Within LDA+U, wolframite-type NiMoO4 in P2/c is found to have a total magnetic moment per atom of 0.33 μ_B/atom.
MnS2 in P-3m1 (+3.6% biaxial strain in the (0001) plane, other dimensions held) was studied in rev-vdW-DF2, where its total magnetic moment per atom equals 0.97 μ_B/atom.
FeCu2Co2Pt4 in Cm was studied in BEEF-vdW, where its total magnetic moment per atom equals 0.89 μ_B/atom.
Within SCAN, NaTi2Cl6 in P-31m is found to have a total magnetic moment per atom of 0.33 μ_B/atom.
CoAg in R-3m (at 8 GPa) was studied in GGA-PBEsol, where its total magnetic moment per atom equals 0.82 μ_B/atom.
BaFeSbO6 in P312 (ferromagnetic (10-10) sheets with alternating magnetization) was studied in HSE, where its total magnetic moment per atom equals 0.00 μ_B/atom.
Within r²SCAN, SnSiFe6Ge4 in P6/mmm is found to have a total magnetic moment per atom of 0.98 μ_B/atom.
Within TM, TiAl3-type VPt3 (ferromagnetic (001) sheets with alternating magnetization) is found to have a total magnetic moment per atom of 0.00 μ_B/atom. In the lab, VPt3 (I4/mmm) shows a saturation moment per atom of 0.025 μB (4.2 K, high-field magnetization to 150 kOe).
Within rVV10, ErSeI in Pmmn (+1% biaxial (001) strain at constant perpendicular cell length) (remark: not the ground state) is found to have a total magnetic moment per atom of 0.98 μ_B/atom.
UFeS3 in Cmcm was studied in GGA-PBEsol, where its total magnetic moment per atom equals 0.40 μ_B/atom.
Co8Pd3 in C2/m was studied in BEEF-vdW, where its total magnetic moment per atom equals 1.34 μ_B/atom.
Within r2SCAN+SOC, ZrTa2Fe3 in P4/mmm (ferromagnetic (110) sheets with alternating magnetization) is found to have a total magnetic moment per atom of 0.00 μ_B/atom.
LaFeO3 in R-3c (spins 90° spiral) was studied in LDA, where its total magnetic moment per atom equals 0.00 μ_B/atom. When LaFeO3 (orthorhombic perovskite, Pnma) is measured, the saturation moment per atom is 0.0088 μB (single crystal, in a saturating field, weak ferromagnetic moment of canted antiferromagnet, bulk).
Within SCAN+rVV10, IrFe8 in I4/mmm is found to have a total magnetic moment per atom of 2.36 μ_B/atom.
Cu2CrSe4 in C2 was studied in LDA, where its total magnetic moment per atom equals 0.00 μ_B/atom.
Within vdW-DF-cx, Pd5Mn2Sb in I4/mmm (remark: not the ground state) is found to have a total magnetic moment per atom of 1.06 μ_B/atom.
Within r²SCAN, CoPd3 in R-3m (at 10 GPa) is found to have a total magnetic moment per atom of 0.75 μ_B/atom. When CoPd3 (alloy, Fm-3m) at ambient pressure is measured, the saturation moment per atom is 0.85 μB (magnetic induction).
Within HSE, ZnMoF6 in P4/mmm (P4/mmm ordered phase, 67% dissimilar pairs) is found to have a total magnetic moment per atom of 0.25 μ_B/atom.
Within vdW-DF2, Cr3MnSe8 in R-3m (-4.5% biaxial (0001) strain at constant perpendicular cell length) is found to have a total magnetic moment per atom of 0.81 μ_B/atom.
CrPt in P4/mmm was studied in r²SCAN, where its total magnetic moment per atom equals 0.00 μ_B/atom.
Within rMS-RPBEl, CoPt2Ni8 in C2/m is found to have a total magnetic moment per atom of 0.74 μ_B/atom.
Within r²SCAN, Ni5Ag3 in Fmmm is found to have a total magnetic moment per atom of 0.38 μ_B/atom.
Within SCAN+rVV10, Ti4CrN5 in I4/mmm is found to have a total magnetic moment per atom of 0.23 μ_B/atom.
Within GGA-PBEsol, MnFe14Co in Cmmm (uniaxial strain ∥ [100]: -0.5%) is found to have a total magnetic moment per atom of 2.05 μ_B/atom.
Within r²SCAN, Mn6FeGaO2 in Fm-3m is found to have a total magnetic moment per atom of 2.39 μ_B/atom.
CsCl-type CoFe was studied in optB86b-vdW, where its total magnetic moment per atom equals 2.21 μ_B/atom. In experiments on it, the saturation moment per atom is 2.35 μB (CsCl type (B2), atomically ordered).
EuFe5 in P6/mmm was studied in GGA-PBEsol, where its total magnetic moment per atom equals 2.58 μ_B/atom.
Within v2-sregTM, CrFe3Te4 in P-43m is found to have a total magnetic moment per atom of 0.96 μ_B/atom.
Ru5Sn2Si in I4/mmm was studied in r²SCAN (remark: doubtful: it relaxed to a cell whose proportions differ from the given one's by over 8%), where its total magnetic moment per atom equals 0.42 μ_B/atom.
Within GGA-PBEsol, CdMnTe2 in Cm is found to have a total magnetic moment per atom of 0.00 μ_B/atom.
Gd2AgZn in P4/mmm (under biaxial strain of +2% in the (001) plane) was studied in PBEsol+U, where its total magnetic moment per atom equals 3.73 μ_B/atom.
Within LDA, Ca2LaRuO6 in P-1 is found to have a total magnetic moment per atom of 0.30 μ_B/atom.